compound & space group & case & functional & result & experiment \\
\hline
Ga4AlBN6 & P3m1 & - & PBEsol & static dielectric constant 12.7 & - \\
Xe & Im$\bar{3}$m, cubic & - & r²SCAN+D4 & volume 64.0 Å³/atom & - \\
CoNiSn & P-62m & - & PBEsol & volume 13.6 Å³/atom & CoNiSn (P63/mmc): volume 12.76 Å³/atom (diffraction) \\
La$_{4}$Ge$_{2}$SSe & Cmmm, orthorhombic & P = 1 GPa & HSE06 & computed band gap 0.00 eV & - \\